Calculated properties

crystal; space group; system; theory; remark; result; observed
Cu2O4ScY; P-3m1; biaxially strained by -3.6% in the (0001) plane; DFT-PBEsol; -; "energy relative to the unstrained cell 24.91 meV/atom; mean in-plane stress, positive in tension -8.116 GPa"; -
Ba2Mg6In; P-3m1; -; DFT-HSE06; -; volume 30.7 Å³ per atom; -
AsF6LiRb2; Fm-3m; -3.6% axial strain in the [001] direction; DFT-PBEsol; -; volume 14.5 Å³ per atom; -
Lu3NSi; Cmcm; -; BLYP; -; density of states within about 0.2 eV of the Fermi level 0.772 states/eV per atom; -
FIn; Fm-3m; -; SCAN; -; mean electron mass 0.19 electron masses; -
Mn5SiSn2; Cmmm; -; BEEF-vdW; doubtful: it includes the strain energy of another functional's geometry; energy of formation 0.14 eV per atom; -
Se; P4_2/mnm; at p = 4 GPa; r2SCAN+D3(BJ); -; volume 22.5 Å³ per atom; Se (P21/c) at ambient pressure: volume 30.28 Å³/atom (diffraction)
K2NiH4; I4/mmm; -; DFT-PBEsol; -; bulk modulus 17 GPa; -
ordered AgAlS0.5Te1.5; Pc; P1 site ordering, fraction of unlike pairs = 42%; DFT-r2SCAN; -; "hole mass (harmonic mean over directions) 0.359 m_e; energy relative to the C2 order 8.227 meV/atom"; -
P2SSe2; C2/m; at p = 0.5 GPa; mTASK; -; hole mass (harmonic mean over directions) 0.300 m_e; -
CoPt6Sn; P4/mmm; biaxially strained by -1% in the (001) plane; PET-OMat-S (machine-learned potential); -; "energy relative to the unstrained cell 1.956 meV/atom; mean in-plane stress, positive in tension -2.066 GPa"; -
As2In3N; P3m1; -; MS1; doubtful: it includes the strain energy of another functional's geometry; energy of formation 0.07 eV per atom; -